Crystal & Symmetry & System & Theory & Calculated band-gap energy [eV] & experiment \\
\hline
CsCl-type MgAg & - & +2.4% biaxial strain parallel to (110), zero out-of-plane strain & optB88-vdW & 0.00 & unstrained MgAg (Pm-3m): band gap 0 eV (metallic, no gap) \\
zinc-blende SiC & - & -1.2% equibiaxial strain in (001) & PBEsol & 1.12 & unstrained SiC (3C, F-43m): band gap 2.36 eV (approximate) \\
N1 Sc4 Se3 & Pm-3m, cubic & - & PBEsol & 0.00 & - \\
F1 Li1 & - & external pressure of 5 GPa & GW (G0W0@PBE) & 14.21 & F1 Li1 (Fm-3m) at ambient pressure: band gap 14.2 eV \\
rock-salt PbSe & - & - & HSE06@PBE & 0.57 & band gap 0.27 eV (approximate) \\
Se1 Zn1 & - & +2.25% biaxial strain parallel to (001), zero out-of-plane strain & PBE & 1.14 & unstrained Se1 Zn1 (cubic, F-43m): band gap 2.8 eV \\
GaAlN2 & P3m1 & +1.2% biaxial strain in the (0001) plane & r2SCAN+D3(BJ) & 3.38 & - \\
ε-Ni₃N & - & - & PBEsol & 0.00 & - \\
zinc-blende BP & - & external pressure of 10 GPa & GW (G0W0@PBE) & 1.88 & BP (F-43m) at ambient pressure: band gap 2.1 eV (indirect) \\
Al1 As1 & - & - & HSE06@PBE & 2.09 & band gap 2.16 eV (cubic, indirect) \\
Al3 P2 Sb1 & Imm2, orthorhombic & - & HSE06@PBE & 1.30 & - \\
Cd1 S1 & P6₃/mmc, hexagonal & - & HSE06 & 1.44 & Cd1 S1 (wurtzite, P63mc): band gap 2.42 eV (at Γ) \\
W & - & - & PBEsol & 0.00 & band gap 0 eV (a metal, no gap) \\
defect chalcopyrite CdGa₂Te₄ & - & - & HSE06@PBE & 1.74 & - \\
rock-salt TiC & - & +0.8% equibiaxial strain in (110) & r2SCAN & 0.00 & - \\
O1 Zn1 & - & -2.25% equibiaxial strain in (0001) & HSE06@PBE & 2.56 & unstrained O1 Zn1 (P63mc): band gap 3.2 eV (bulk) \\